H<sub>6</sub>LaO<sub>6</sub>Y in P-6, hexagonal, -2.4% equibiaxial strain in (0001)
functional: PET-OMat-S (machine-learned potential)
volume: 9.4 Å3/atom

NbS<sub>4</sub>W in P-6m2, hexagonal
functional: LDA
volume: 17.5 Å3/atom

IrS<sub>6</sub>Sr<sub>2</sub>Ti in I4/m, tetragonal, pressurized to 3 GPa
functional: PET-OMat-S (machine-learned potential)
volume: 20.2 Å3/atom

AlIn<sub>2</sub>Sb<sub>3</sub> in P3m1, trigonal, +2% uniaxial deformation along [11-20]
functional: PET-MAD-S 1.6 (machine-learned potential)
volume: 33.4 Å3/atom

PbSiGe2 in Pmm2, +1.5% uniaxial strain along [100]
functional: rev-vdW-DF2
volume: 27.4 Å3/atom

Co in I4/mmm, tetragonal
functional: PBEsol
volume: 10.6 Å3/atom
lab value: Co (Fm-3m): volume = 11.13 Å³/atom (diffraction)

VMoN2 in P-6m2
functional: MACE-MPA-0 (machine-learned potential)
volume: 9.4 Å3/atom

Al in Im-3m
functional: MEAM (force field)
volume: 16.8 Å3/atom
lab value: Al (Fm-3m): volume = 16.60 Å³/atom (diffraction)

CdZnGa4O8 in F-43m
functional: SevenNet-0 (machine-learned potential)
volume: 11.4 Å3/atom

GaAlNAs in P3m1
functional: r²SCAN
volume: 16.3 Å3/atom

Sc3In2Al3N8 in C2/m, C2/m order with 67% unlike pairs
functional: PBEsol
volume: 10.6 Å3/atom

gamma-N<sub>5</sub>P<sub>3</sub>
functional: PBEsol
volume: 9.3 Å3/atom
lab value: volume = 9.25 Å³/atom (diffraction)

Al<sub>5</sub>BN<sub>6</sub> in R3, rhombohedral, +1% equibiaxial strain in (0001)
functional: PBEsol
volume: 9.7 Å3/atom

AlGaInP<sub>3</sub> in P3m1, trigonal
functional: MACE-MPA-0 (machine-learned potential)
volume: 22.7 Å3/atom

CN<sub>3</sub>Ti<sub>4</sub> in Pmmm, orthorhombic
functional: GFN1-xTB (tight binding)
volume: 9.4 Å3/atom

ilmenite NaSbO3 in R-3, +1% biaxial strain in the (0001) plane
functional: PET-OMat-S (machine-learned potential)
volume: 13.8 Å3/atom
lab value: unstrained NaSbO3 (R-3): volume = 12.92 Å³/atom (diffraction)